Calculated properties

CaThGe3 in Pmmn was studied in DFT (r2SCAN), where its calculated density equals 6.84 g/cm³, its energy relative to the most stable decomposition products equals 28 meV atom⁻¹, its E_coh per atom equals 4.61 eV atom⁻¹ and its DOS at the Fermi level equals 0.32 per eV per atom.
Within r2SCAN+rVV10, an antifluorite lithium selenide(1 1 1) slab in Fm-3m is found to have a γ_surf of 0.42 J/m².
Th3O4NF in P3m1 was studied in the Bethe-Salpeter equation (on r2SCAN's bands), where its E_b^BSE (lowest singlet exciton) equals 0.659 eV, its energy of the first bright exciton relative to the lowest singlet exciton equals 340 meV, its total oscillator strength f_tot of the first bright exciton equals 0.76 per nm³, its first bright exciton's oscillator strength in its most strongly absorbed polarisation equals 1.1 per nm³ and its exciton singlet–triplet splitting equals 83.3 meV.
K4PbF6 in R-3c was studied in DFT (r2SCAN), where its calculated density equals 3.73 g/cm³, its energy relative to the most stable decomposition products equals 53 meV atom⁻¹ and its E_coh per atom equals 3.82 eV atom⁻¹.
ScGaO3 in P63/mmc was studied in r2SCAN, of the electrons alone, at long wavelengths, where its refraction index equals 2.030 and its n_max − n_min equals 0.049.
Within DFT (r2SCAN), Mo3S6Br2 in Amm2 is found to have an ε_elec from r2SCAN of 8.04.
potassium tetrafluoroaluminate in P4/mbm was studied in r2SCAN+U ΔSCF, scaled to measurement, where its estimated position of the lowest-energy 4f–5d absorption of divalent europium equals 3.32 eV.
aluminum-doped GeO2 with a dopant concentration of 10^15.5 cm⁻³, grown at 1000 °C and anion share 1 was studied in our DFT code (r2SCAN) (remark: an upper limit), where its common logarithm of the compensating charge per cubic centimetre equals 12.
Within DFT-PBE, ThRuSi in P4/nmm is found to have an energy relative to the most stable decomposition products of 4 meV atom⁻¹.
Li2Sr3Ni3P2 in R-3m was studied in DFT (r2SCAN) (remark: the magnetic order is undecided), where its total magnetic moment per atom equals 0.10 μ_B/atom.
Within DFT (r2SCAN), CaRu2GeN in Cmcm is found to have a formation energy of -0.54 eV atom⁻¹.
a Ce3Ni2B2N3(0 0 1) slab in I4/mmm was studied in r2SCAN+rVV10, where its γ_surf equals 1.23 J/m².
a NaAcTe2(3 3 1) slab in Fm-3m was studied in r2SCAN+rVV10, where its γ_surf equals 0.46 J/m².
Hf2N2Te in P-3m1 was studied in r2SCAN+rVV10, where its calculated density equals 10.51 g/cm³, its energy relative to the most stable decomposition products equals -30 meV atom⁻¹, its E_coh per atom equals 6.78 eV atom⁻¹ and its DOS at the Fermi level equals 0.09 per eV per atom.
Within r2SCAN+rVV10, a cesium metaborate(0 1 0) slab in Cmc2_1 is found to have an IP of 3.78 eV.
TlLaThN2 in I4mm was studied in DFT (r2SCAN), where its formation energy equals -1.30 eV atom⁻¹.
BaPd3 in R-3m was studied in DFT (r2SCAN), where its volume equals 20.4 Å³/atom.
BaSm2PdO5 in P4/mbm was studied in DFT (r2SCAN), where its calculated density equals 7.92 g/cm³ and its energy relative to the most stable decomposition products equals -33 meV atom⁻¹.
Within r2SCAN+rVV10, Cs2LiLuCl6 in Fm-3m is found to have a self-trapped hole (STH) binding energy of 0.75 eV and a self-trapped hole level depth of 2.56 eV.
Within VASP (PBE), a 1.15-µm-thick Ga4As3P layer doped at 1 × 10¹⁵ cm⁻³ is found to have a breakdown voltage V_B of 34.0 V, a log10 tunnel current at BV of -2.69 A/cm², an electron drift velocity under breakdown conditions of 0.587 10⁷ cm/s and a field at which the hole impact ionization coefficient reaches 10⁴ cm⁻¹ of 0.282 MV/cm.
Within our DFT code (PBEsol), SiO2: α-quartz with 1 O and 3 H added, and 1 Si removed, structure 4ad7e1 is found to have an E_rel (start = 0) of -0.02 eV.
Within HSE06 with charge correction, band edges from PBE+U shifted to HSE06, Ga21In15N36:Ca (thickness 100 nm, background doping 3e16 cm⁻³) is found to have a level position in the gap, E_t − E_VBM of 0.4775 eV.
In experiments on CdSiAs2 (I-42d), the band gap is 1.6 eV. chalcopyrite cadmium silicon arsenide in I-42d was studied in hybrid DFT (HSE06), where its calculated energy band gap equals 1.43 eV.
Within DFT (r2SCAN), HfO2: monoclinic HfO2 with 2 Al and 2 H added, and 2 Hf and 1 O removed, in charge state +2, structure ff20cb is found to have an E_rel (start = 0) of -1.02 eV.
beryllium-doped GaAs with a dopant concentration of 10^19.35 cm⁻³, grown at 600 °C and anion share 0.7 was studied in HSE (33% exact exchange) defect energies with PBEsol corrections in mass action, where its log10 of the p-type carrier density in 1/cm³ equals 19.35 and its common logarithm of the compensating charge per cubic centimetre equals 15.58.
CsBa4Au5 in Cmcm was studied in DFT-PBE, where its calculated density equals 7.75 g/cm³, its energy relative to the most stable decomposition products equals 42 meV atom⁻¹, its E_coh per atom equals 2.98 eV atom⁻¹ and its DOS at the Fermi level equals 0.68 per eV per atom.
Within DFT (r2SCAN), Ni2HfGa in Fm-3m is found to have a bulk modulus B of 176 GPa.
NaCl-type cesium iodide was studied in r2SCAN+rVV10, where its total magnetic moment per atom equals 0.00 μ_B/atom.
Within hybrid DFT (HSE06), ordered Cs0.5Li0.5H in Cmce is found to have a calculated smallest direct gap of 4.36 eV.
Within DFT-PBE, B2 ScIr in Pm-3m is found to have a total magnetic moment per atom of 0.00 μ_B/atom.
sodium-doped SnSe with a dopant concentration of 10^17.5 cm⁻³, grown at 300 °C and anion share 1 was studied in VASP (PBEsol), where its log10 of the p-type carrier density in 1/cm³ equals 19.51 and its thermodynamic supersaturation equals -0.470 eV.
lithium-doped CuI with a dopant concentration of 10^19 cm⁻³, grown at 150 °C and anion share 0.85 was studied in HSE (33% exact exchange) defect energies in mass action (remark: an upper limit), where its common logarithm of the compensating charge per cubic centimetre equals 12.